Pt2 Se2 Ta11 W3 (P4mm); r2SCAN+rVV10; theoretical density 16.29 g/cc; energy relative to the most stable decomposition products 50 meV per atom; cohesive energy (E_coh) 7.84 eV/atom; electronic DOS g(EF) 0.54 per eV per atom
Cr1 F6 Sc1 (Imma); r2SCAN+U; theoretical density 2.40 g/cc; energy relative to the most stable decomposition products 21 meV per atom
Ir3 Si2 Y1 (Imma); r²SCAN; volume 16.0 Å³ per atom
Sb2OS2 (Pnma); HSE06; calculated smallest valence-to-conduction band separation at the same k-point 2.15 eV
chrysoberyl (BeAl2O4); r²SCAN; G 164 GPa; Young's modulus (Y) 399 GPa [measured: shear modulus 160 GPa (single crystal, aggregate average of measured single-crystal elastic constants), Young's modulus 470 GPa (chrysoberyl, single crystal, approximate value)]
Cu1 Mg3 O4 (C2/m); r²SCAN; net magnetic moment μ 0.00 μB per atom
Cs1 H1 O4 Se1 (P21/c); r2SCAN+rVV10; net magnetic moment μ 0.00 μB per atom
Hg1 Na3 (P63/mmc); r²SCAN; net magnetic moment μ 0.00 μB per atom
scheelite-type SrMoO4 (I41/a); r²SCAN; theoretical density 4.69 g/cc; cohesive energy (E_coh) 5.90 eV/atom [measured: density 4.701 g/cm³ (tetragonal, 298 K)]
Au1 F8 Li2 Mn1 (P-1); r2SCAN+U+rVV10 (remark: the magnetic order is undecided); maximum local magnetic moment 3.23 Bohr magnetons; μ0M 0.00 T; energy of the lowest non-ferromagnetic order relative to the ferromagnetic state 0.0 meV per magnetic atom
Ag2 Ba2 Fe1 O2 Te2 (I4/mmm); the learned potential PET-OMATPES, at its own relaxed structure and not DFT's; mean atomic volume of the MLFF-optimized structure 22.44 Å³ per atom; E_f (MLIP energies, MLIP-relaxed geometries) -1.455 eV/atom; machine-learned force field energy above the hull of competing phases at MLFF-optimised geometries 86 meV per atom
ordered K1.5Na0.5WTcO6 (I-4m2); r2SCAN+rVV10; maximum local magnetic moment 1.23 Bohr magnetons; μ0M 0.00 T; unsigned degree of spin polarisation at EF 0.0 %; energy of the lowest non-ferromagnetic order relative to the ferromagnetic state -293 meV per magnetic atom
Pt2CuAl (P4/mmm); r²SCAN; bulk elastic modulus 218 GPa
Cs2 S4 Si1 Zn1 (Imm2); HSE06; calculated band gap 4.42 eV
double perovskite LiBa2ReO6; DD-r2SCANH with spin-orbit coupling; calculated band gap 4.03 eV
B1 Ir1 Zr1 (Pmma); r²SCAN; theoretical density 12.08 g/cc; cohesive energy (E_coh) 7.24 eV/atom; electronic DOS g(EF) 0.314 per eV per atom
Ga1 H1 Sn1 Sr1 (P3m1); r2SCANh; calculated smallest valence-to-conduction band separation at the same k-point 1.33 eV; theoretical density 5.23 g/cc; energy relative to the most stable decomposition products -14 meV per atom
PdSbSe (P213); GGA-PBE; E_f -0.41 eV/atom
monoclinic LiVO3 (C2/c); r²SCAN; theoretical density 3.03 g/cc; energy relative to the most stable decomposition products -4 meV per atom; cohesive energy (E_coh) 5.48 eV/atom [measured: density 3.0005 g/cm³ (monoclinic)]
CsCrBr3 (C2/c); GGA-PBE; theoretical density 4.07 g/cc; cohesive energy (E_coh) 2.95 eV/atom
Ag2 Na4 S3 (C2); r²SCAN; E_f -0.93 eV/atom
2H-CaGe2; r²SCAN; theoretical density 4.38 g/cc; energy relative to the most stable decomposition products -51 meV per atom; cohesive energy (E_coh) 3.84 eV/atom; electronic DOS g(EF) 0.09 per eV per atom
Al1 Si1 Ti1 (Cmcm); r²SCAN; theoretical density 3.83 g/cc; energy relative to the most stable decomposition products 55 meV per atom; cohesive energy (E_coh) 4.82 eV/atom; electronic DOS g(EF) 0.37 per eV per atom
LiCoGe (P-3m1); a learned potential, on a structure that the potential relaxed and DFT didn't; equilibrium volume V0 from ML force field relaxation only (no DFT relaxation) 11.95 Å³ per atom; MLIP formation energy (MLIP-relaxed structure, no DFT relaxation) -0.236 eV/atom; machine-learned force field energy above the hull of competing phases (MLFF-optimised geometry, not optimised by DFT) 53 meV per atom